DFT results

Fe$_{2}$S$_{2}$SeTe (Pm) by AM05 (remark: doubtful: it includes the strain energy of another functional's geometry) → formation energy per atom -0.35 eV/atom
C$_{12}$H$_{8}$N$_{2}$S$_{4}$ (P-1) by HSE06+D3(BJ) → formation energy per atom 0.07 eV/atom
CuSi (Immm) by LDA → formation energy per atom 0.05 eV/atom
BiSbSe$_{4}$ (C2/m) by PET-OMat-S (machine-learned potential) (remark: doubtful: it includes the strain energy of another functional's geometry) → formation energy per atom -0.16 eV/atom
Hf$_{3}$S$_{6}$Se$_{2}$Zr (C2/m) by rev-vdW-DF2 → formation energy per atom -1.63 eV/atom
Al$_{3}$As$_{5}$BIn (Cm) by vdW-DF3-opt1 (remark: doubtful: it includes the strain energy of another functional's geometry) → formation energy per atom -0.24 eV/atom
C$_{9}$H$_{4}$IN$_{3}$S$_{2}$ (P2$_{1}$/c) by rVV10 (remark: doubtful: it relaxed to a cell whose proportions differ from the given one's by over 8%) → formation energy per atom 0.06 eV/atom
Ag$_{2}$CuIn$_{2}$Ni (P3m1) by optB86b-vdW (remark: doubtful: it includes the strain energy of another functional's geometry) → formation energy per atom 0.03 eV/atom
As$_{3}$B$_{6}$InSb$_{4}$ (R3m) by PBEsol → formation energy per atom 0.27 eV/atom
Pd7Ag4 (C2/m) by SevenNet-l3i5 (machine-learned potential) → formation energy per atom -0.03 eV/atom
BOs$_{6}$Si$_{2}$ (P-62m) by PBEsol → formation energy per atom 0.02 eV/atom
Cd$_{2}$HgMgTe$_{4}$ (P3m1), P3m1 atomic arrangement with 30% mixed pairs by r2SCAN → formation energy per atom -0.59 eV/atom
AsLi$_{2}$O$_{4}$Y (P2/m) by r2SCAN → formation energy per atom -2.20 eV/atom
HgPb$_{2}$S$_{5}$Sn$_{2}$ (Cm), Cm atomic arrangement with 50% mixed pairs by SevenNet-0 (machine-learned potential) → formation energy per atom -0.41 eV/atom
B$_{2}$Co$_{2}$LaP$_{3}$Y$_{2}$ (I4/mmm) by r2SCAN (remark: doubtful: it includes the strain energy of another functional's geometry) → formation energy per atom -0.90 eV/atom
ordered PbTe$_{0.5}$S$_{0.5}$ (P4/mmm) by PBEsol → formation energy per atom -0.37 eV/atom
Co$_{2}$Fe$_{5}$Ni (F222) by PBEsol → formation energy per atom 0.08 eV/atom
MoRu2Al6 (Fmmm) by vdW-DF3-opt1 (remark: doubtful: it includes the strain energy of another functional's geometry) → formation energy per atom -0.45 eV/atom
AuIn$_{2}$Sb (Amm2) by r2SCAN (remark: doubtful: it includes the strain energy of another functional's geometry) → formation energy per atom -0.12 eV/atom
AgIr$_{2}$Ru$_{4}$ (Imm2) by LDA (remark: doubtful: it includes the strain energy of another functional's geometry) → formation energy per atom 0.19 eV/atom
Nb3AlN2 (P63/mmc) by r2SCAN → formation energy per atom -0.87 eV/atom
FrK2Hg3Sb2 (R-3m) by r2SCAN → formation energy per atom -0.21 eV/atom
Au$_{2}$PRbSe$_{4}$ (I222) by PBEsol → formation energy per atom -0.32 eV/atom
epsilon-NTi$_{2}$ by SevenNet-l3i5 (machine-learned potential) → formation energy per atom -1.38 eV/atom [measured: formation enthalpy = -1.373 eV/atom (handbook value quoted as experimental)]